Simulation summary

DFT (PBEsol) predicts that HfSi$_{3}$CGe$_{3}$ (Pmm2, no. 25) has a cell volume per atom of 19.3 Å³/atom.

rigid-ion Morse (force field) gives ordered Mg$_{0.5}$Zn$_{0.5}$O (R$\bar{3}$m, no. 166) (+1.5% strain applied along the [0001] axis) a cell volume per atom of 9.4 Å³/atom.

r2SCAN meta-GGA gives potassium monofluorophosphate (Pnma, no. 62) (-1.2% strain applied along the [100] axis) a cell volume per atom of 16.0 Å³/atom. In the lab, unstrained K2PO3F (Pnma) shows a volume of 16.29 Å³/atom (diffraction).

DFT (PBEsol) gives HfNb$_{4}$C$_{2}$N$_{3}$ (R3m, no. 160) a cell volume per atom of 10.9 Å³/atom.

CHGNet 0.3.0 (machine-learned potential) predicts that MnZnTe$_{2}$ (R$\bar{3}$m, no. 166) has a cell volume per atom of 24.5 Å³/atom.

DFT (PBE) gives Ni$_{2}$CuSn (P3m1, no. 156) a cell volume per atom of 13.5 Å³/atom. When Ni2CuSn (Fm-3m) is measured, the volume is 13.05 Å³/atom (diffraction).

MACE-MPA-0+D3(BJ) (machine-learned potential) predicts that ordered W$_{0.5}$Mo$_{0.5}$S$_{2}$ (Pm, no. 6) ((001)-plane biaxial strain: +2.25%) has a cell volume per atom of 18.3 Å³/atom.

PET-OMat-S (machine-learned potential) gives PbCdS$_{2}$ (R3m, no. 160) a cell volume per atom of 30.6 Å³/atom.

PET-MAD-S 1.6+D3(BJ) (machine-learned potential) predicts that KCsClI (P4/mmm, no. 123) (external pressure of 1 GPa) has a cell volume per atom of 42.4 Å³/atom.

DFT-LDA predicts that zincblende Si$_{0.5}$Ge$_{0.5}$ (F$\bar{4}$3m, no. 216) (external pressure of 2 GPa) has a cell volume per atom of 20.3 Å³/atom.

MACE-MPA-0 (machine-learned potential) gives ordered Cd$_{0.5}$Zn$_{0.5}$S (P$\bar{4}$m2, no. 115) (-4.5% strain applied along the [100] axis) a cell volume per atom of 22.6 Å³/atom.

DFT (PBEsol) gives YScAl$_{2}$As$_{4}$ (R$\bar{3}$m, no. 166) a cell volume per atom of 20.0 Å³/atom.